Calculated properties

formula  space group  case  measured  theory  remark  result
C40 vanadium disilicide  P6₂22  -  -  HSE12s  -  min. optical phonon freq. at Γ (imag. as negative) 165.9 cm-1
rhombohedral LaAlO3  R-3c  +1% uniaxial strain along [11-20]  -  DFT-r2SCAN  -  average transverse strain -0.245 %
NbV₃S₁₀  Pm  -  -  r2SCAN+D3(BJ)  -  theoretical density 3.212 g cm⁻³; mean distance to the closest neighbouring atom 2.175 Å; a-axis length 7.710 Å; b-axis lattice constant 4.515 Å; c-axis length 8.423 Å; lattice parameter β (conventional cell) 93.13 °
Ti₂Nb₄N₃  Cm  -  -  DFT-PBEsol  -  K0 257 GPa
Y₃Co₂Ni  P4/mmm  -  -  HISS  -  average volume per atom 20.9 Å³/atom
TaNbW₂C₂  Pm  -  -  DFT (LDA)  -  D(E) averaged from about 0.2 eV below to about 0.2 eV above EF 0.395 states/eV per atom
CoBr3  C2/m  -  -  r2SCAN+rVV10  -  average volume per atom 24.1 Å³/atom
CsCl-type PdAl  -  +2.25% shear, axes [110] and [001]  -  DFT-r2SCAN  -  min. optical phonon freq. at Γ (imag. as negative) 223.3 cm-1
L10 TaIr  -  +1% uniaxial deformation along [100]  unstrained TaIr (Pmma): volume = 15.47 Å³/atom (diffraction)  DFT-HSE06  -  average volume per atom 15.8 Å³/atom
CdZn₄Te₄S  I4̄  -  -  DFT-r2SCAN  -  effective mass of electrons 0.12 m_e
CuPt-ordered Ga₀.₅Al₀.₅As  -  -  Ga0.5Al0.5As (alloy, F-43m): thermal conductivity = 11 W/(m K) (alloy)  DFT-r2SCAN  -  min. optical phonon freq. at Γ (imag. as negative) 70.81 cm-1; average κL at 300 K 42.90 W m⁻¹ K⁻¹; 300 K lattice thermal conductivity (LTC) transverse to the c axis 45.07 W m⁻¹ K⁻¹; κph ∥ c at 300 K 38.58 W m⁻¹ K⁻¹; orientation-averaged phonon thermal conductivity at 300 K for isotopically pure material 43.73 W m⁻¹ K⁻¹
CuHg₃Al₈  Pm3̄m  -  -  DFT-HSE06  -  theoretical energy gap 0.00 eV
PbSi₄C₅  R3m  -  -  DFT-PBEsol  without LO-TO splitting  ω_max(Γ) 915 cm-1
Ba4SnSiSe8  Pm  -  -  optB86b-vdW  -  effective mass of electrons 0.38 m_e
CdY2PbO6  R3  on the lattice of CdBi2PbO6  -  DFT-PBEsol  -  theoretical minimum direct band gap 1.342 eV
wurtzite InAs  P63mc  -  InAs (wurtzite, P63mc): band gap = 0.48 eV (nanostructure, 10 K, polarized photocurrent spectroscopy)  DFT-r2SCAN  doubtful: the gap is so narrow that the bands may be crossed or inverted  theoretical energy gap 0.14 eV
VPtAl₂  P4/mmm  -  -  HISS  without LO-TO splitting  ω_max(Γ) 390 cm-1
TiAuIn₂  P4/mmm  -  -  MS-PBEl  -  formation energy per atom -0.31 eV per atom
Sr₃OS₂  P3̄m1  -  -  DFT-PBEsol  without LO-TO splitting  ω_max(Γ) 330 cm-1
Li₂NbAsO₆  R3̄  -  -  r2SCANh  -  average volume per atom 9.4 Å³/atom
SrRuO3  I4/mcm  -1% uniaxial strain along [001]  unstrained SrRuO3 (perovskite, Pnma): ordered moment = 1.4 μB (for Ru, neutron diffraction)  DFT-PBEsol  -  D(E) averaged from about 0.2 eV below to about 0.2 eV above EF 0.559 states/eV per atom; spin polarisation near the Fermi level -16.59 %; maximum atom-resolved spin moment 0.907 Bohr magnetons; strain energy 1.114 meV per atom; σ_uniaxial (tensile > 0) -2.415 GPa
AuBiOSe  Cmme  in the AuBiOS lattice  -  DFT-PBEsol  -  D(E) averaged from about 0.2 eV below to about 0.2 eV above EF 0.047 states/eV per atom
Ru2Ga3  I4/mmm  -0.75% uniaxial strain along [100]  -  DFT-r2SCAN  -  theoretical energy gap 0.00 eV
NaAlHf₂O₆  R3  -  -  DFT-PBEsol  -  polycrystalline shear modulus in the Voigt-Reuss-Hill approximation 85.93 GPa; modulus of elasticity (Hill average) 218.2 GPa; C11 291.0 GPa; C12 122.5 GPa; C13 88.48 GPa; C33 250.9 GPa